- GeSb4Te6S (P-3m1): r2SCAN+rVV10 mean atomic volume 30.5 A^3/atom
- Ga<sub>2</sub>Al<sub>5</sub> (R-3m): DFT-r2SCAN mean atomic volume 16.7 A^3/atom
- Sr<sub>2</sub>Pd<sub>4</sub>Sn<sub>3</sub>Bi (P-4m2): DFT-r2SCAN mean atomic volume 23.9 A^3/atom
- C<sub>13</sub>H<sub>14</sub>F<sub>3</sub>NO<sub>3</sub> (P2<sub>1</sub>): r2SCAN+rVV10 mean atomic volume 9.3 A^3/atom
- C18H14N2O3 (P-1): r2SCAN+rVV10 mean atomic volume 9.1 A^3/atom
- LaHfNi<sub>2</sub>Si<sub>2</sub> (P-3m1): DFT-r2SCAN mean atomic volume 17.6 A^3/atom
- LiIn<sub>2</sub>GeBr<sub>5</sub> (Cmc2<sub>1</sub>): r2SCAN+rVV10 mean atomic volume 29.4 A^3/atom
- Rb<sub>2</sub>Sc<sub>2</sub>Bi<sub>2</sub>S (I4/mmm): r2SCAN+rVV10 mean atomic volume 32.6 A^3/atom
- Na4YNp3Se8 (R-3m): r2SCAN+rVV10 mean atomic volume 26.3 A^3/atom
- NiAl2S4 (P4122): DFT-r2SCAN mean atomic volume 17.4 A^3/atom
- BaAuZn (Immm): DFT-r2SCAN mean atomic volume 28.0 A^3/atom
- KBaFe<sub>2</sub>Cl<sub>8</sub> (P-1): r2SCAN+U+rVV10 mean atomic volume 28.6 A^3/atom
- ScRu4Sn3 (I4/mmm): DFT-r2SCAN mean atomic volume 16.2 A^3/atom
- CsMgRhF<sub>6</sub> (Imma): DFT-r2SCAN mean atomic volume 15.5 A^3/atom
- Hf<sub>3</sub>TaZn<sub>2</sub> (P4/mmm): DFT-r2SCAN mean atomic volume 18.6 A^3/atom
- PuNi4Au (F-43m): DFT-r2SCAN mean atomic volume 14.0 A^3/atom
- Tl<sub>4</sub>S<sub>3</sub> (P2<sub>1</sub>/c): r2SCAN+rVV10 mean atomic volume 27.7 A^3/atom; vs measured: volume = 27.92 Å³/atom (diffraction)
- Mg<sub>3</sub>Au<sub>2</sub>Al (Ibam): DFT-r2SCAN mean atomic volume 19.1 A^3/atom
- Fe<sub>3</sub>Ni<sub>2</sub>Pd (Cmmm): DFT-r2SCAN mean atomic volume 12.0 A^3/atom
- Hf<sub>2</sub>MnCo<sub>3</sub> (P6<sub>3</sub>/mmc): DFT-r2SCAN mean atomic volume 14.0 A^3/atom
- Ag<sub>2</sub>MnF<sub>5</sub> (C2/c): r2SCAN+U mean atomic volume 13.9 A^3/atom
- Ba<sub>2</sub>PdNpS<sub>6</sub> (C2/m): r2SCAN+rVV10 mean atomic volume 24.5 A^3/atom
- MnCr<sub>2</sub>Se<sub>4</sub> (C2/m): DFT-r2SCAN mean atomic volume 20.5 A^3/atom
- Ca<sub>2</sub>IrAgN (P4/mmm): DFT-r2SCAN mean atomic volume 19.2 A^3/atom